Simulation summary

We ran HSE06 on HgGa4As4S (R3m, no. 160) (+2.4% biaxial strain in the (10-10) plane) and found that its calculated minimum direct energy gap is 0.723 eV, its E(ε) − E(0) is 11.77 meV per atom and its mean in-plane normal stress in the tension-positive convention is 3.365 GPa.
When Fe3S4 (iron(II,III) sulfide) (C2/m, no. 12) is calculated with r2SCAN+rVV10, the net magnetization is 0.4 μB/atom. Experimentally, Fe3S4 (Fd-3m) has a net moment of 0.534 μB/atom (at 5 K, from the saturation magnetisation, on a powder of microcrystals).
When CClN (I4mm, no. 107) is calculated with r2SCAN+D3(BJ) (remark: doubtful), the electron effective mass m* is 1.25 m_e.
We ran HSE06 on Ir3NiSi2 (Fmmm, no. 69) and found that its electronic density of states near the Fermi level (within about 0.4 eV) is 0.377 states/eV per atom.
We ran vdW-DF2 on Cs2InH5 (P4/mmm, no. 123) and found that its wavenumber of the lowest-lying optical phonon at the Brillouin zone centre (negative if imaginary) is -44.08 cm^-1.
When Sc2VAsO8 (I-4, no. 82) is calculated with LDA (remark: doubtful), the hole effective mass m_h* harmonically averaged over directions is 2.457 m_e.
We ran LDA+SOC on In3S4 (Cmmm, no. 65) and found that its electronic density of states near the Fermi level (within about 0.2 eV) is 0.138 states/eV per atom.
When MnFe2Pt2Co (P4/mmm, no. 123) is calculated with PBEsol, the net magnetization is 2.0 μB/atom.
When ZnMoO4 (zinc molybdate) (C2/c, no. 15) is calculated with r2SCAN+rVV10, the atomic volume is 12 Å^3/atom. Measurements on ZnMoO4 (P-1) find a volume of 14.27 Å³/atom (diffraction).
We ran WC on FeAu7 (Fm-3m) and found that its calculated E_g is 0.0 eV.
When ordered Hf2PdAs0.75P0.25 (Cm, no. 8) is calculated with PET-OMat-S (machine-learned potential), the bulk modulus B_0 is 139 GPa.
When Na2AgF3 (P-3m1, no. 164) is calculated with PET-MAD-S 1.6+D3(BJ) (machine-learned potential) (remark: without LO-TO splitting), the highest Γ-point phonon frequency is 384 cm^-1.
We ran HSE06 on trirutile zinc tantalate (+1.5% biaxial strain in the (100) plane) and found that its calculated minimum direct energy gap is 4.396 eV and its median energy of optical excitations is 8.571 eV. As measured, unstrained ZnTa2O6 (Pbcn) has a band gap of 4.36 eV.
When W2B3 (Imm2) (+1% biaxial strain in the (100) plane) is calculated with r²SCAN, the maximum distance from W to its first-shell neighbors is 2.430 Å and the lattice strain perpendicular to the (100) planes is -0.525 %.
We ran OFR2 on TaNbZn4Tl2 (P4/mmm) (+1% biaxial strain in the (110) plane) and found that its electronic density of states near the Fermi level (within about 0.4 eV) is 0.303 states/eV per atom.
We ran r2SCAN+D3(BJ) on VCl3 (vanadium(III) chloride) (C2/m, no. 12) and found that its largest local magnetic moment (spin contribution) is 1.814 μB.
When W2Mo2SeTe7 (Cm) (+2% biaxial strain in the (100) plane) is calculated with PBEsol+DMFT, the maximum PM-phase persistent d-shell moment is 0.000 μB and the highest instantaneous on-site magnetic moment of the d electrons is 1.789 μB.
We ran HSEsol on Zr5Al2Ge3 (R-3m, no. 166) and found that its atomic volume is 21 Å^3/atom.
We ran MS0 on BaMgSeSO8 (R3, no. 146) (at 5 GPa) and found that its calculated E_g is 5.3 eV.
When α-niobium dioxide is calculated with PBEsol+DMFT, the maximum PM-phase persistent d-shell moment is 0.046 μB and the highest instantaneous on-site magnetic moment of the d electrons is 1.397 μB.
When PtPd4Ag3Au (Imm2) (+2.25% shear strain between [001] and [100]) is calculated with PBEsol, the electronic density of states near the Fermi level (within about 0.2 eV) is 0.564 states/eV per atom, the E(ε) − E(0) is 2.063 meV per atom and the τ is 1.896 GPa.
When Ba2Ca2LiZn (Amm2, no. 38) is calculated with PET-OMat-S (machine-learned potential), the atomic volume is 41 Å^3/atom.
When Ti2CuAl3 (P6_3/mmc, no. 194) (+2.4% shear strain between [11-20] and [0001]) is calculated with PET-OMat-S (machine-learned potential), the E(ε) − E(0) is 2.160 meV per atom and the τ is 1.894 GPa.
When Cs2PdF3Br (Amm2, no. 38) is calculated with TASK (remark: doubtful), the hole effective mass m_h* harmonically averaged over directions is 5.317 m_e.
We ran r2SCAN+D3(BJ) on C5H5NO3S (P2_1/c, no. 14) (at 2 GPa) and found that its electron effective mass m* is 1.85 m_e.
When ordered K0.5Li0.5NbO3 (R3, no. 146) is calculated with PBEsol, the calculated E_g is 4.0 eV.
We ran SevenNet-0 (machine-learned potential) on Mo3Pt5 (Pbam, no. 55) and found that its Debye temperature (elastic) is 253.1 K.
When CSe2 (carbon diselenide) (P4_2/mnm, no. 136) (at 2 GPa) is calculated with mTASK (remark: doubtful), the electron effective mass m* is 1.23 m_e.
We ran HSE06 on CoNiPt2 (P-6m2) and found that its calculated E_g is 0.0 eV.
We ran PBEsol on Sn4GeSe5 (I4) and found that its calculated minimum direct energy gap is 0.534 eV.
We ran HSE12s on LaHfPO6 (P312, no. 149) and found that its calculated E_g is 5.4 eV.
We ran PET-MAD-S 1.6 (machine-learned potential) on LaTlInSbSe4 (P2/m, no. 10) (remark: without LO-TO splitting) and found that its highest Γ-point phonon frequency is 153 cm^-1.